DFT results

- Cd5SSe3Te (I4mm): r2SCAN V/N 23.7 A^3/atom
- titanium palladium germanide (TiPdGe) (P-62m, hexagonal), +3.6% biaxial strain in the (0001) plane: r2SCAN V/N 15.9 A^3/atom [experiment: unstrained TiPdGe (P-62m): volume 15.52 Å³/atom (293 K, diffraction)]
- TiPtS2Se2 (P-3m1), at 3 GPa: r²SCAN+D3(BJ) V/N 18.9 A^3/atom
- VIr2Zn intermetallic (P4/mmm, tetragonal), +1% biaxial strain in the (001) plane: PBEsol V/N 13.6 A^3/atom
- YSc2N (R-3m): HSE06 V/N 19.8 A^3/atom
- BaCa3Ge8 (R32): r2SCAN V/N 24.7 A^3/atom
- CdZn2In2O6 (R3m), -1.5% biaxial strain in the (11-20) plane: SevenNet-0 (machine-learned potential) V/N 13.8 A^3/atom
- 15R-zinc sulfide: LDA V/N 18.7 A^3/atom [experiment: volume 19.85 Å³/atom (15-layer polytype, diffraction)]
- rubidium sodium iridium chloride (Rb2NaIrCl6) (Fm-3m, cubic): r2SCAN V/N 26.1 A^3/atom
- rubidium actinium selenide (RbAcSe2) (P63/mmc, hexagonal): r2SCAN V/N 36.7 A^3/atom
- normal spinel magnesium orthotitanate: r2SCAN V/N 10.5 A^3/atom
- ScAgGa intermetallic (Cmcm, orthorhombic): PET-OMat-S (machine-learned potential) V/N 18.8 A^3/atom
- In5Ga2AsSb6 (R3m): HSE06 V/N 32.4 A^3/atom
- zirconium selenide (ZrSe) (P4/nmm, tetragonal): LDA V/N 19.2 A^3/atom
- TlSrFCl2 (P21/m): rev-vdW-DF2 V/N 28.5 A^3/atom
- ordered Cd0.25Zn0.75Te (P-4m2, tetragonal): PBEsol+U V/N 29.2 A^3/atom